First-principles data

CdSiN2 [I-42d], +1.2% biaxial strain in the (001) plane | r2SCAN | volume 11.9 Å^3/atom
Ge3SeTe2 [P-3m1, No. 164] | SOGGA | volume 23.7 Å^3/atom
Na9NTe3 [Pm-3m, No. 221] | PET-OMat-S (machine-learned potential) | volume 26.3 Å^3/atom
Fe8Co3Pt2Ni3 [Amm2, No. 38], +0.8% biaxial strain in the (100) plane | EAM (force field) | volume 11.7 Å^3/atom
Nb3BC3 [Imm2, No. 44] | BEEF-vdW | volume 10.6 Å^3/atom
Cs2MoI3Br3 [P-3m1, No. 164], +1% biaxial strain in the (0001) plane | r2SCAN | volume 40.0 Å^3/atom
Ca2ScVO6 [P4/mmm] | PBEsol | volume 11.8 Å^3/atom
Fr3YLu2S6 [C2/m], at 1 GPa | HSE06 | volume 28.5 Å^3/atom
Y2S3 [Fddd, No. 70] | PBEsol | volume 25.1 Å^3/atom [measured: Y2S3 (P21/m): volume 23.57 Å³/atom (293 K, diffraction)]
C2H6Se6 [P21/c, No. 14], at 4 GPa | r2SCAN+D3(BJ) | volume 14.4 Å^3/atom
Ag2Cd2InGa [Pm], +2.4% biaxial strain in the (001) plane | HSE06 (remark: doubtful: it relaxed to a cell whose proportions differ from the given one's by over 8%) | volume 21.1 Å^3/atom
ZrTiGe [P-62m, No. 189], at 10 GPa | r2SCAN | volume 17.4 Å^3/atom
Ti3MoCoAl5 [P4mm, No. 99] | PET-OMat-S (machine-learned potential) | volume 15.1 Å^3/atom
KBiSTe [P21/m, No. 11] | PBEsol | volume 31.0 Å^3/atom
Sr2RhCdN [P4/mmm], -1% uniaxial strain along [001] | PBEsol | volume 22.1 Å^3/atom
InYS2 [Cmme] | PET-MAD-S 1.6 (machine-learned potential) | volume 22.9 Å^3/atom